Computed values

| Formula | Space group | System | Method | Remark | Result | experimental value |
|---|---|---|---|---|---|---|
| trigonal cadmium zinc sulfide (CdZn$_2$S$_3$) | P3m1 | - | DFT (PBEsol) | - | electron band mass 0.15 mₑ | - |
| Co2PdNi3 | P3m1 | -3% biaxial strain in the (0001) plane | PET-OMat-S (machine-learned potential) | - | volume per atom 11 Å3/atom | - |
| cristobalite-type boron phosphate | - | +0.5% uniaxial strain parallel to [100] | DFT (r2SCAN) | doubtful | hole conductivity effective mass (directional harmonic mean) 3.653 mₑ | - |
| zinc-blende GaN | F-43m | - | RPBE | - | electron band mass 0.16 mₑ | electron mass 0.15 m_e (zincblende) |
| orthorhombic CoNiF$_2$Cl$_2$ | Cmmm | - | DFT (PBEsol) | - | computed bandgap 0.0 eV | - |
| tetragonal lithium lutetium chloride (Li$_2$LuCl$_5$) | I4/m | -1.5% uniaxial strain parallel to [110] | WC | - | volume per atom 22 Å3/atom | - |
| orthorhombic hafnium zirconium oxide (Hf$_3$ZrO$_8$) | Pmm2 | -2.4% (100) biaxial strain | DFT (PBE) | - | electron band mass 0.85 mₑ | - |
| rhombohedral potassium hexafluorobromate (KBrF$_6$) | R$\bar{3}$ | - | vdW-DF-C09 | - | volume per atom 14 Å3/atom | - |
| trigonal hafnium titanium sulfide (HfTiS$_4$) | P$\bar{3}$m1 | - | DFT-LDA | - | volume per atom 19 Å3/atom | - |
| monoclinic tungsten rhenium sulfide (WReS$_4$) | Pm | - | PBE+D3(BJ) | - | a-axis lattice constant 5.644 angstrom; unit cell dimension b 3.173 angstrom; lattice parameter c 12.00 angstrom; ρ$_{calc}$ 7.751 g/cc; average nearest-neighbor distance ⟨d$_{NN}$⟩ 2.400 angstrom; lattice parameter β (conventional cell) 96.50 deg | - |
| trigonal molybdenum zirconium nitride (MoZr$_2$N$_3$) | P$\bar{3}$m1 | - | DFT-LDA | - | volume per atom 11 Å3/atom | - |
| orthorhombic magnesium mercury oxide (MgHg$_2$O$_3$) | Cmc2$_1$ | - | DFT (PBEsol) | - | volume per atom 15 Å3/atom | - |
| Fe | I4/mmm | - | DFT (r2SCAN) | - | DOS within ~0.4 eV of E$_F$ 1.111 states/eV per atom; maximum local spin moment 2.511 μB | Fe (γ (fcc)): ordered moment 0.7 μB (for Fe, precipitates in fcc copper, 1.5-4.6 K, neutron diffraction) |
| rhombohedral cadmium zinc oxide (Cd$_2$Zn$_3$O$_5$) | R3m | - | DFT (PBEsol) | - | enthalpy of formation -1.3 eV per atom | - |
| nickel oxide (NiO) | - | two-dimensional crystal | rSCAN | - | DOS within ~0.4 eV of E$_F$ 0.593 states/eV per atom; spin polarization ratio near the Fermi energy -49.38 %; maximum local spin moment 1.054 μB | - |
| tetragonal In$_2$GaSbAs$_2$ | I$\bar{4}$m2 | - | PBE+D4 | - | enthalpy of formation -0.1 eV per atom | - |
| hexagonal calcium silver arsenide (CaAgAs) | P6$_3$/mmc | - | DFT (PBE) | - | volume per atom 23 Å3/atom | CaAgAs (P-62m): volume 21.32 Å³/atom (diffraction) |
| Fe4Pd | Fmmm | - | DFT-LDA | - | DOS within ~0.2 eV of E$_F$ 0.973 states/eV per atom; spin polarization ratio near the Fermi energy 4.50 %; maximum local spin moment 2.568 μB | - |
| Li2PdO2 | C2/c | - | MACE-MPA-0 (machine-learned potential) | - | volume per atom 11 Å3/atom | Li2PdO2 (Immm): volume 10.41 Å³/atom (diffraction) |
| rutile-type silica | - | +3% uniaxial strain parallel to [100] | DFT (PBEsol) | - | elastic strain energy 6.540 meV atom⁻¹; uniaxial normal stress (compression negative) 9.227 GPa | - |
| NbSSe | P63mc | - | LDA+SOC | - | density of states at the Fermi energy 0.994 states/eV per atom | - |
| rock-salt barium sulfide | Fm$\bar{3}$m | -2% uniaxial strain parallel to [001] | PET-MAD-S 1.6 (machine-learned potential) | - | elastic strain energy 4.202 meV atom⁻¹; uniaxial normal stress (compression negative) -2.122 GPa | - |
| Fe2Si | P-3m1 | - | DFT (PBEsol) | doubtful: it includes the strain energy of another functional's geometry | enthalpy of formation -0.5 eV per atom | Fe2Si (phase not stated): formation enthalpy -77.9 kJ/mol |
| CrSiTe3 | - | sheet | DFT (PBEsol) | - | net magnetic moment μ 0.6 μB per atom | - |
| fcc palladium | - | - | WC | - | volume per atom 15 Å3/atom | volume 14.71 Å³/atom (diffraction) |
| hexagonal copper manganese aluminum oxide (Cu$_2$MnAlO$_5$) | P6$_3$/mmc | - | PBE+U | - | net magnetic moment μ 0.2 μB per atom | - |
| zinc-blende GaP | F-43m | - | PET-OMAD-S (machine-learned potential) | - | Hill shear modulus 45.11 GPa; E$_{Hill}$ 113.6 GPa; elastic modulus C$_{11}$ 119.0 GPa; elastic modulus C$_{12}$ 58.14 GPa; elastic modulus C$_{44}$ 58.75 GPa; ν$_H$ 0.259 | shear modulus 56.5 GPa, Young's modulus 142 GPa, C11 140 GPa, C12 62.53 GPa (single crystal, 300 K), C44 71.6 GPa (293 K), Poisson's ratio 0.31 (single crystal) |
| Sr2CuWSe6 | Fm-3m | - | DFT (PBE) | - | DOS within ~0.2 eV of E$_F$ 0.631 states/eV per atom | - |
| Sc5InN6 | C2/m | - | DFT (PBE) | - | computed smallest direct gap 0.962 eV | - |
| LaCoO3 | R-3c | - | DFT (r2SCAN) | - | DOS within ~0.2 eV of E$_F$ 0.151 states/eV per atom; spin polarization ratio near the Fermi energy 34.83 %; maximum local spin moment 1.778 μB | - |
| trigonal barium disilicide | P$\bar{3}$m1 | - | DFT (PBE) | - | ρ$_{calc}$ 4.199 g/cc; average nearest-neighbor distance ⟨d$_{NN}$⟩ 2.733 angstrom; a-axis lattice constant 4.069 angstrom; lattice parameter c 5.337 angstrom; average nearest-neighbor distance at the 6-coordinate Ba site 3.309 angstrom | density 4.26 g/cm³ (high-pressure form, EuGe2 type), a = 4.061, c = 5.293 Å (polycrystal, powder XRD) |
| Pt3Cd3ZnSn | Pmm2 | - | DFT-LDA | - | a-axis lattice constant 4.355 angstrom; unit cell dimension b 5.898 angstrom; lattice parameter c 5.250 angstrom; ρ$_{calc}$ 13.63 g/cc; average nearest-neighbor distance ⟨d$_{NN}$⟩ 2.757 angstrom | - |